According to r²SCAN+SOC, tetragonal HgPb₃S₄ (space group No. 123) has a volume of 25.2 Å³/atom.
According to HSE06, monoclinic Sc₆AsPS₄ (space group No. 12) has a calculated band gap of 0.00 eV.
At the MS2 level, trigonal Au₃RbS₂ (space group No. 164) shows a calculated smallest direct gap of 2.382 eV.
According to optB88-vdW, spinel MgV2O4 (space group Fd-3m) (+1% biaxial strain in the (001) plane) (remark: not the ground state) has a density of states within about 0.4 eV of the Fermi level of 0.622 states/eV per atom, a spin polarisation near the Fermi level of 78.88 % and a largest spin moment on one atom of 1.758 μB. In experiments on MgV2O4 (Fd-3m), the ordered moment is 0.47 μB (for V, the component along c, at a low temperature, by neutron diffraction, on a single crystal).
At the PBEsol level, Zr2Pt2S2Te3Se3 (space group Cm) shows a density of states within about 0.4 eV of the Fermi level of 0.248 states/eV per atom.
According to BLYP, La2Ir (space group Pnnm) has a formation energy of -0.77 eV/atom.
At the r2SCAN level, hexagonal Al₆TiHf (space group No. 187) shows a formation energy of -0.34 eV/atom.
At the PBEsol level, hexagonal Nb₃Ti₂N₅ (space group No. 187) shows a density of states within about 0.2 eV of the Fermi level of 0.459 states/eV per atom, a spin polarisation near the Fermi level of -3.62 %, a shear modulus (Hill average) of 190.9 GPa, a Young's modulus (Hill average) of 474.3 GPa, an elastic constant C11 of 557.5 GPa and an elastic constant C12 of 199.8 GPa.
According to LDA, tetragonal InAgY₄ (space group No. 123) has a density of states within about 0.2 eV of the Fermi level of 1.254 states/eV per atom.
According to PBEsol+SOC, tetragonal SnGaMn (space group No. 107) has a net magnetic moment of 0.00 μB/atom.
At the PET-MAD-S 1.6 (machine-learned potential) level, tetragonal Ga₃AuBa (space group No. 107) (remark: without LO-TO splitting) shows a highest zone-center phonon frequency of 174 cm-1.
At the PBEsol level, ZnIn3PTe4 (space group P1) shows a volume of 30.9 Å³/atom.
At the PBEsol level, monoclinic In₃Zn₂AlPt₃Ba₃ (space group No. 8) shows a density of states within about 0.4 eV of the Fermi level of 0.577 states/eV per atom, a shear modulus (Hill average) of 21.17 GPa, a Young's modulus (Hill average) of 56.50 GPa, a highest zone-centre vibration of the computed cell of 318.3 cm⁻¹, a Poisson's ratio (Hill average) of 0.334 and a longitudinal speed of sound in a polycrystal of 3.254 km/s.
According to rSCAN, rhombohedral In₇N₃Sb₄ (space group No. 146) has a density of states within about 0.4 eV of the Fermi level of 0.209 states/eV per atom.
According to HSE12s, DyCoSi3 (space group I4mm) (on the lattice of DyIrSi3) has a net magnetic moment of 0.97 μB/atom.
According to r2SCAN, trigonal ScInNa₂S₄ (space group No. 164) has a mean electron effective mass of 0.71 m_e.
At the r²SCAN+SOC level, Mg6InAl (space group P4/mmm) shows a volume of 21.4 Å³/atom.
According to r2SCAN, tetragonal Ga₄CO₄ (space group No. 82) (+1.5% uniaxial strain along [110], other dimensions held) has a lowest optical phonon at the zone centre (negative if imaginary) of 157.4 cm⁻¹, a mean electronic relative permittivity of 4.104 and a long-wavelength refractive index (mean over directions) of 2.026.
At the PET-OMat-S (machine-learned potential) level, rhombohedral Al₄In₃P₄Sb₃ (space group No. 160) shows an elastic constant C44 of 17.35 GPa, a Poisson's ratio (Hill average) of 0.322, a Vickers hardness (empirical estimate) of 3.144 GPa, a longitudinal speed of sound in a polycrystal of 4.356 km/s, a transverse speed of sound in a polycrystal of 2.231 km/s and an elastic Debye temperature of 248.9 K.
At the PBEsol level, tetragonal InAlGa₄Ni₆ (space group No. 139) shows a volume of 12.4 Å³/atom.
At the optB88-vdW level, hexagonal GaTi₂N (space group No. 194) shows a density of states within about 0.2 eV of the Fermi level of 0.418 states/eV per atom.
At the PBEsol level, trigonal InCaSiH (space group No. 156) shows a bulk modulus of 50 GPa.
At the r²SCAN+SOC level, orthorhombic Y₃MgN (space group No. 47) shows a density of states within about 0.2 eV of the Fermi level of 0.682 states/eV per atom.
At the PBEsol level, tetragonal Ag₂BaS₂ (space group No. 139) shows a bulk modulus of 65 GPa.
At the r2SCAN level, Ba2Li2CoO2Se2 (space group I4/mmm) (remark: doubtful: the cell isn't fully relaxed) shows a volume of 19.2 Å³/atom.
At the HSE06+D3 level, orthorhombic BS (boron monosulfide) (space group No. 42) (remark: without LO-TO splitting) shows a highest zone-center phonon frequency of 1032 cm-1. Experiment gives BS (rhombohedral, gamma-GaS type, R-3m) a highest zone-centre phonon of 1047 cm⁻¹ (powder, 300 K, Raman spectroscopy).
According to r2SCAN, BaSrPd2Si2Ge4 (space group Amm2) has a formation energy of -0.55 eV/atom.
According to PBEsol, monoclinic PbHgAg₂STe₃ (space group No. 8) has an elastic Debye temperature of 132.7 K.
At the HISS+SOC level, cherepanovite (rhodium monoarsenide) shows a calculated band gap of 0.00 eV. Experimentally, it has a band gap of 0 eV (B31, a metal, no gap).
According to r²SCAN+D3(BJ), cubic RhAsSe (space group No. 198) (at 20 GPa) has a static dielectric constant of 20.4.
According to r2SCAN, tetragonal Al₂CuMn (space group No. 123) has a formation energy of -0.29 eV/atom.
At the rVV10 level, trigonal Sn₂S₂SeTe (space group No. 156) (+1% uniaxial strain along [1-100], other dimensions held) shows a lowest optical phonon at the zone centre (negative if imaginary) of 23.69 cm⁻¹.